Computed values

| formula | space group | case | experimental value | theory | remark | work function [eV] |
|---|---|---|---|---|---|---|
| hcp Lu(11-20) surface | - | film thickness 5.2 Å | Lu (P63/mmc): work function 3.14 eV (thermionic) | WC | - | 2.36 |
| TiHfCN(11-20) surface | R3m | film thickness 6.3 Å | - | PBEsol | - | 3.48 |
| NbTe4(110) surface | P4/mcc | film thickness 9.2 Å | - | PBEsol | - | 4.11 |
| Ta3Ga2 | P4/mbm | (100) surface, 3.4 Å film | - | PBE | - | 4.43 |
| Lu2Pd2In | - | (100)-oriented film, thickness: approx. 8 Å, indexing: ordered cell | - | r2SCAN | - | 3.39 |
| NbIrSi(001) surface | Pnma | film thickness 7.3 Å | - | LDA | - | 4.50 |
| MgCd2O3(10-10) surface | P-3m1 | film thickness 11.2 Å | - | PBE | - | 5.08 |
| WP | I41md | (100) surface, 4.8 Å film | - | PBEsol | - | 4.94 |
| B2 CoAl | Pm-3m | (110) surface, 11.9 Å film | - | LDA | - | 5.14 |
| Ru(110) surface | Fm-3m | film thickness 8.0 Å | Ru (P63/mmc): work function 4.5 eV | PBEsol | - | 4.38 |
| LaRhSi3(100) surface | I4mm | film thickness 6.4 Å | - | PBEsol | - | 3.97 |
| C14 SrMg2(10-10) surface | - | film thickness 5.6 Å | - | PBEsol | - | 2.77 |
| Sb | - | (0001)-oriented film, ca. 15 Å thick, outermost antimony exchanged for germanium | - | PBE | - | 4.53 |
| HfLiGa(11-20) surface | P-6m2 | film thickness 11.0 Å | - | PBEsol | - | 3.69 |
| B1 GeC(001) surface | - | film thickness 19.5 Å | - | WC | - | 4.52 |
| LuLaTe6 | - | neutral vacant La site (VLa) in a sheet, 32-atom host supercell | - | PBE | doubtful | 4.91 |
| Co | - | (0001)-oriented film, ca. 14 Å thick, outermost cobalt exchanged for iron | - | PBE | - | 4.91 |
| trigonal Te | P3121 | (0001) surface, 13.9 Å film | Te (P3121): work function 4.8 eV (photoelectric) | PBE+D3(BJ) | - | 4.82 |
| B2 NiAl(110) surface | Pm-3m | film thickness 16.4 Å | work function 4.81 eV (CsCl structure (B2), (110) face, photoemission low-energy cutoff) | PBEsol | - | 4.84 |
| PdSe | P63/mmc | (10-10) surface, 6.6 Å film | - | PBEsol | - | 5.25 |
| NiB(001) surface | Cmcm | film thickness 5.9 Å | - | PBE | - | 5.08 |
| TaNbSe8(100) surface | P422 | film thickness 11.8 Å | - | PBEsol | - | 5.27 |
| AgInSe2(100) surface | P4/nmm | film thickness 5.9 Å | - | r2SCAN | - | 4.85 |
| SnGe3SSe3 | R3m | isolated sheet, number of layers: 1 | - | r2SCAN+rVV10 | doubtful | 5.31 |